{"formula": "Al3GaSc2N6", "sg": "P3m1", "case": "neutral Sc-site vacancy (V_Sc) (site 1 of 2), cell size N_atoms = 48", "xc": "sX-LDA", "theoretical largest spacing between adjacent energy levels near the Fermi level [eV]": 1.591, "theoretical energy gap between occupied and unoccupied states [eV]": 0.000, "net spin magnetisation per cell [μ_B]": 2.998, "largest on-site spin moment [μ_B]": 0.379}
{"formula": "Ni4PdFe3", "sg": "Pmma", "case": "Ru substituting for Fe (Ru_Fe) (site 3 of 3), 1 out of 12", "xc": "EV93", "density of states N(E) averaged over approximately EF ± 0.4 eV [states/eV per atom]": 0.830, "electron spin polarization in an energy window around EF [%]": -51.73, "net spin magnetisation per cell [μ_B]": 44.14, "largest on-site spin moment [μ_B]": 2.942}
{"formula": "Co3B", "sg": "Pnma", "measured": "density = 8.13 g/cm³ (orthorhombic), a = 5.221, b = 6.631, c = 4.408 Å (diffraction, on the paper's own axes)", "xc": "r²SCAN", "mass per unit volume [g/cm^3]": 8.433, "avg. NN distance rNN [Å]": 2.026, "unit-cell edge length a [Å]": 5.119, "length of lattice vector b [Å]": 6.563, "c lattice constant [Å]": 4.398, "avg. distance from Co to its 2 NNs [Å]": 2.034}
{"formula": "Ni8N", "sg": "Fm-3m", "case": "Pd substituting for Ni (Pd_Ni) (13-fold site), 1 out of 32", "xc": "r²SCAN", "unit-cell edge length a [Å]": 7.183, "average nearest-neighbor distance at the doped site [Å]": 2.052, "ΔV/V (per-atom volumes) [%]": 1.524}